Task: estimate the r2SCAN+rVV10 shifted to the HSE06 gap result for EuI3In (space group Cmcm, No. 63).
Answer: static refractive index n(0) 2.07, high-frequency dielectric constant 4.30, refractive index at 589 nm 2.16, zero-frequency electronic birefringence Δn(0) 0.061, double refraction for 589 nm light 0.079 and Abbe number 15

Q: What does r2SCAN+U shifted to the HSE06 gap give for BaO18V13 (space group P1, No. 1)?
A: The static refractive index n(0) is 2.74, the high-frequency dielectric constant is 7.49, the refractive index at 589 nm is 2.25, the zero-frequency electronic birefringence Δn(0) is 0.763, the double refraction for 589 nm light is 1.412 and the direct optical absorption onset E_onset at 1 μm⁻¹ is 1.38 eV.

Task: estimate the r2SCAN+rVV10 shifted to the HSE06 gap result for ordered Rb0.5Li0.5LaS2 (space group Cmcm, No. 63).
Answer: static refractive index n(0) 2.20, high-frequency dielectric constant 4.83, refractive index at 589 nm 2.31, zero-frequency electronic birefringence Δn(0) 0.041, double refraction for 589 nm light 0.050 and Abbe number 14

Task: estimate the r2SCAN+U shifted to the HSE06 gap result for FrMo2O8V (space group P-3m1, No. 164).
Answer: static refractive index n(0) 1.88, high-frequency dielectric constant 3.55, refractive index at 589 nm 1.95, zero-frequency electronic birefringence Δn(0) 0.019, double refraction for 589 nm light 0.039 and direct optical absorption onset E_onset at 1 μm⁻¹ 2.87 eV

Q: What does r2SCAN+rVV10 shifted to the HSE06 gap give for C11H8N4O7 (space group P-1, No. 2)?
A: The static refractive index n(0) is 1.91, the high-frequency dielectric constant is 3.66, the refractive index at 589 nm is 2.07, the zero-frequency electronic birefringence Δn(0) is 0.641, the double refraction for 589 nm light is 0.857 and the Abbe number is 5.2.

Task: estimate the r2SCAN+U shifted to the HSE06 gap result for Na3CoF6 (sodium hexafluorocobaltate) (space group P21/c, No. 14).
Answer: static refractive index n(0) 1.45, high-frequency dielectric constant 2.10, refractive index at 589 nm 1.47, zero-frequency electronic birefringence Δn(0) 0.014, double refraction for 589 nm light 0.016 and Abbe number 36

Task: estimate the r2SCAN+rVV10 shifted to the HSE06 gap result for NaAgC5O5·2H2O (space group Pbcm, No. 57).
Answer: static refractive index n(0) 1.98, high-frequency dielectric constant 3.94, refractive index at 589 nm 2.21, zero-frequency electronic birefringence Δn(0) 0.598, double refraction for 589 nm light 0.814 and direct optical absorption onset E_onset at 1 μm⁻¹ 2.76 eV

Task: estimate the r2SCAN+rVV10 shifted to the HSE06 gap result for BiTeI (bismuth tellurium iodide) (space group P63mc, No. 186).
Answer: static refractive index n(0) 3.32, high-frequency dielectric constant 11.0, refractive index at 589 nm 4.37, zero-frequency electronic birefringence Δn(0) 0.198, double refraction for 589 nm light 0.718 and direct optical absorption onset E_onset at 1 μm⁻¹ 1.78 eV
Experiment gives BiTeI (P3m1) an electronic permittivity of 19 (in the basal plane).

Task: estimate the r2SCAN+U shifted to the HSE06 gap result for NaNiZr2F11 (space group C2/m).
Answer: static refractive index n(0) 1.49, high-frequency dielectric constant 2.23, refractive index at 589 nm 1.51, zero-frequency electronic birefringence Δn(0) 0.030, double refraction for 589 nm light 0.033 and Abbe number 68

Task: estimate the r2SCAN shifted to the HSE06 gap + spin-orbit coupling result for AtMoS (space group F-43m, No. 216).
Answer: static refractive index n(0) 3.27, high-frequency dielectric constant 10.7, refractive index at 589 nm 3.99, direct optical absorption onset E_onset at 1 μm⁻¹ 1.75 eV, theoretical absorption onset energy minus bandgap 0.87 eV and direct optical absorption onset E_onset at 10 μm⁻¹ 1.99 eV

Q: What does r2SCAN+U+rVV10 shifted to the HSE06 gap give for Ti2I3Cl3 (space group Amm2)?
A: The static refractive index n(0) is 2.14, the high-frequency dielectric constant is 4.56, the refractive index at 589 nm is 2.33, the zero-frequency electronic birefringence Δn(0) is 0.165, the double refraction for 589 nm light is 0.288 and the direct optical absorption onset E_onset at 1 μm⁻¹ is 2.24 eV.

Q: What does r2SCAN shifted to the HSE06 gap give for O9SiTi2Y2 (space group C2/m, No. 12)?
A: The static refractive index n(0) is 2.04, the high-frequency dielectric constant is 4.17, the refractive index at 589 nm is 2.09, the zero-frequency electronic birefringence Δn(0) is 0.095, the double refraction for 589 nm light is 0.105 and the Abbe number is 30.